Simulation summary

1. CuAg9 (#123): r2SCAN meta-GGA unit-cell parameter a 2.903 angstrom, cell length c 19.84 angstrom, mass density 10.27 g/cm3, average nearest-neighbor distance 2.833 angstrom, closest atom–atom distance 2.679 angstrom
2. Re7U4Si6 (#229), Al_Si defect, 1 in 12: r2SCAN meta-GGA unit-cell parameter a 8.226 angstrom, average distance from the impurity site to the 5 nearest atoms 2.633 angstrom, volumetric strain based on volume per atom 0.371 %
3. Nb3Hf5CN7 (#6): r2SCAN meta-GGA unit-cell parameter a 5.532 angstrom, b 3.180 angstrom, cell length c 10.52 angstrom
4. Zn2Au4LaMg (#166): r2SCAN meta-GGA unit-cell parameter a 4.481 angstrom, cell length c 26.96 angstrom, mass density 11.49 g/cm3, average nearest-neighbor distance 2.769 angstrom, closest atom–atom distance 2.708 angstrom
5. Al2Pd4TiHf (#187): r2SCAN meta-GGA unit-cell parameter a 4.237 angstrom, cell length c 8.389 angstrom
6. yttrium selenide fluoride (#187), As_Se defect, 5.56% As: r2SCAN meta-GGA unit-cell parameter a 3.970 angstrom, cell length c 4.025 angstrom, average distance from the impurity site to the 12 nearest atoms 3.065 angstrom, volumetric strain based on volume per atom 0.237 %
7. Li4OBr2 (#69): HSE06 hybrid DFT unit-cell parameter a 3.902 angstrom, cell length c 13.79 angstrom, mass density 3.219 g/cm3, average nearest-neighbor distance 2.155 angstrom, average distance from Br to its 9 nearest neighbors 2.826 angstrom
8. ScNaK2F6 (#87): HSE06 hybrid DFT unit-cell parameter a 5.983 angstrom, cell length c 8.596 angstrom, mass density 2.807 g/cm3, average nearest-neighbor distance 2.191 angstrom, closest atom–atom distance 2.013 angstrom
9. IrPt2Ni9 (P4/mmm), Au substituting for Ir, 1 in 4: GGA-PBEsol unit-cell parameter a 3.597 angstrom, cell length c 10.78 angstrom, average distance from the impurity site to the 12 nearest atoms 2.571 angstrom, volumetric strain based on volume per atom 0.543 %
10. K2SiAs2 (Ibam): r2SCAN meta-GGA unit-cell parameter a 7.000 angstrom, b 13.32 angstrom, cell length c 6.355 angstrom [observed: a = 6.999 Å (quoted from Hurng et al., on the paper's own axes)]
11. In4Sn (C2/m), Al substituting for Sn, 1 in 6: GGA-PBEsol (remark: doubtful: the k-mesh, or the interpolation on it, may be too coarse) unit-cell parameter a 9.010 angstrom, b 9.508 angstrom, cell length c 6.235 angstrom
12. GaSF, I_S defect in a sheet, 1 in 12: r2SCAN meta-GGA unit-cell parameter a 3.707 angstrom, thickness between the outermost atoms 3.298 angstrom, average distance from the impurity site to the 3 nearest atoms 2.800 angstrom, areal strain based on area per atom 4.270 %